DFT results

| Formula | Symmetry | Case | Functional | Remark | Result | expt. |
|---|---|---|---|---|---|---|
| Sc3SbN2 | P63/mmc | (10-11) surface | r2SCAN+rVV10 | - | surface energy σ 1.47 J m-2 | - |
| Zr6AuIn(2 1 0) surface | Pm-3 | - | r2SCAN meta-GGA | - | surface energy σ 1.80 J m-2 | - |
| Ti(NO3)4(0 1 0) surface | P21/c | - | r2SCAN+rVV10 | - | surface energy σ 0.12 J m-2 | - |
| Y4Ga2O9 | P21/c | - | HSE06 hybrid DFT | - | calculated smallest direct gap 5.36 eV; density ρ 5.06 g/cc; signed distance to the hull of all other phases (positive above) 21 meV atom⁻¹ | - |
| V3S4 | C2/m | - | r2SCAN+rVV10 | - | maximum magnetic moment on an individual atom 1.81 μB; saturation magnetization 0.00 T; spin polarization ratio at the Fermi energy (absolute value) 0.00 %; energy gain of the FM state over the most stable alternative spin configuration -118.3 meV per magnetic atom | - |
| CaF2-type PtAl2 | - | - | r2SCAN meta-GGA | - | K_0 143 GPa | - |
| Th3Pb | Pm-3m | - | r2SCAN meta-GGA | - | density ρ 12.16 g/cc; atomisation energy per atom 5.39 eV/atom; Fermi-level density of states 1.25 per eV per atom | - |
| CaAs2P | P-1 | - | r2SCAN+rVV10 | - | magnetic moment per atom 0.00 μ_B/atom | - |
| reidite (ZrSiO4) | I41/a | - | r2SCAN meta-GGA | - | mean atomic volume 9.8 Å^3/atom | volume 10.09 Å³/atom (diffraction) |
| Ag2CdGeTe3Se | Cm | (010) surface | RPBE | relaxed again to a volume 10% larger than its try's | hydrogen adsorption energy calculated with the RPBE functional 0.50 eV | - |
| CaMg28Cr2SnO32 | Fmm2 | - | HSE06 hybrid DFT | the magnetic order is undecided | magnetic moment per atom 0.12 μ_B/atom | - |
| mullite-type Bi2Fe2Al2O9 | - | - | HSE06 hybrid DFT | - | calculated energy gap 3.72 eV | - |
| Sc3Te2Se2 | C2/m | - | r2SCAN meta-GGA | - | K_0 58 GPa | - |
| Ag2BeSiS4(0 1 0) surface | Pc | - | r2SCAN meta-GGA | - | VBM depth below vacuum 6.20 eV | - |
| CuMgVO4 | Cmcm | - | r2SCAN meta-GGA | - | r2SCAN-calculated ε_inf 5.44 | - |
| CeFeB4 | Pbam | - | r2SCAN meta-GGA | - | mean atomic volume 10.1 Å^3/atom | - |